DFT results

1. Na2CdGeO4 (Pmm2): DFT (PBEsol) average volume per atom 11.6 Å³ per atom
2. Pb3Si5 (Pmm2), -2% equibiaxial strain in (001): DFT (PBEsol) average volume per atom 26.1 Å³ per atom
3. 21R-SiC, uniaxial strain ε = +3% along [0001]: PET-MAD-S 1.6+D3(BJ) (machine-learned potential) average volume per atom 10.5 Å³ per atom; vs experimental value: unstrained SiC (P3m1): volume 10.34 Å³/atom (diffraction)
4. Rb3CsCl3I (Pm-3m): SevenNet-l3i5 (machine-learned potential) average volume per atom 43.6 Å³ per atom
5. ScNi2 (Fd-3m): PET-MAD-S 1.6 (machine-learned potential) average volume per atom 13.4 Å³ per atom; vs experimental value: volume 13.72 Å³/atom (diffraction)
6. Pd2GeSi (P4mm): PET-OMat-S (machine-learned potential) average volume per atom 15.3 Å³ per atom
7. YB6 (Pm-3m), +0.75% biaxial strain in the (111) plane: r2SCAN meta-GGA average volume per atom 9.8 Å³ per atom
8. InGaAl2O6 (Cm): DFT (PBEsol) average volume per atom 10.8 Å³ per atom